CaMnBi2 (P4/nmm): theory against experiment

### Band gap
| source | value | notes |
|---|---|---|
| HSE06 | 0.00 eV | calculated |
| LDA (VWN) | 0.00 eV | calculated |
| r2SCAN | 0.00 eV | calculated |
| r²SCAN+rVV10 | 0.00 eV | calculated |
| lab | 0 eV | a metal, no gap |

### Lattice constant a
| source | value | notes |
|---|---|---|
| PBEsol | 4.447 Å | calculated |
| lab | 4.498 Å | 295 K, neutron powder diffraction |
| lab | 4.5 Å | diffraction |

### Volume
| source | value | notes |
|---|---|---|
| r²SCAN+rVV10 | 27.62 Å³/atom | calculated |
| PW91 | 28.09 Å³/atom | calculated |
| PET-OMat-S (machine-learned potential) | 27.88 Å³/atom | calculated |
| MACE-MPA-0 (machine-learned potential) | 28.09 Å³/atom | calculated |
| r2SCAN | 28.3 Å³/atom | calculated |
| PBEsol | 26.04 Å³/atom | calculated |
| lab | 28.05 Å³/atom | diffraction |